Task: estimate the DFT (PBEsol) result for SnP (tin monophosphide) (#164).
Answer: volume 25 Å³ per atom

Task: estimate the r2SCAN meta-GGA result for RuBiO3 (#161) (+1.2% uniaxial strain along [0001]).
Answer: volume 12 Å³ per atom

Task: estimate the DFT (PBEsol) result for YLuSi2O7 (C2) (+1.6% uniaxial strain along [001]).
Answer: volume 13 Å³ per atom

Q: What does PET-OMat-S+D3(BJ) (machine-learned potential) give for gamma-P3N5 (Imm2) (-1.2% biaxial strain in the (001) plane)?
A: The volume is 9 Å³ per atom.
In experiments on unstrained P3N5 (Imm2), the volume is 9.25 Å³/atom (diffraction).